ordered Ta0.5Nb0.5Au4 (space group Cmmm) by r2SCAN → lattice constant a 4.155 Å, lattice constant b 20.28 Å, lattice constant c 4.154 Å, density 17.55 g/cm³, mean distance to the nearest neighbour 2.881 Å
NbAsP (space group C2/m) by r2SCAN → lattice constant a 9.089 Å, lattice constant b 3.343 Å, lattice constant c 7.729 Å, density 6.390 g/cm³, mean distance to the nearest neighbour 2.552 Å, β of the conventional cell 118.4 °
KLiSe (space group P4/nmm) by PBEsol → lattice constant a 4.458 Å, lattice constant c 7.187 Å, density 2.907 g/cm³, mean distance to the nearest neighbour 2.851 Å, shortest distance from Se to its first shell of neighbours 2.625 Å, longest distance from Se to its first shell of neighbours 2.625 Å [experiment: a = 4.517, c = 7.241 Å (Guinier X-ray powder diffraction)]
ZnAu3 (space group P4/mmm) by r2SCAN → lattice constant a 3.031 Å, lattice constant c 7.213 Å, density 16.45 g/cm³, mean distance to the nearest neighbour 2.748 Å
GaAlN2 (space group P3m1) by r2SCAN → lattice constant a 3.145 Å, lattice constant c 5.096 Å, density 4.743 g/cm³, mean distance to the nearest neighbour 1.906 Å, shortest distance from Ga to its first shell of neighbours 1.934 Å, longest distance from Ga to its first shell of neighbours 1.966 Å
Zr2C (space group P42/mnm) by r2SCAN → lattice constant a 5.504 Å, lattice constant c 3.406 Å, density 6.258 g/cm³, mean distance to the nearest neighbour 2.318 Å
PbSe2 (space group I4/mcm) by r2SCAN → lattice constant a 6.477 Å, lattice constant c 7.804 Å, density 7.408 g/cm³, mean distance to the nearest neighbour 2.653 Å, shortest distance from Pb to its first shell of neighbours 3.204 Å, longest distance from Pb to its first shell of neighbours 3.204 Å [experiment: a = 6.427, c = 7.703 Å (powder X-ray diffraction)]
AlBNP (space group Pmm2), -2.4% uniaxial strain along [001] by r2SCAN → lattice constant a 2.768 Å, lattice constant b 3.404 Å, lattice constant c 4.682 Å, density 3.116 g/cm³, mean distance to the nearest neighbour 1.790 Å, shortest distance from Al to its first shell of neighbours 1.905 Å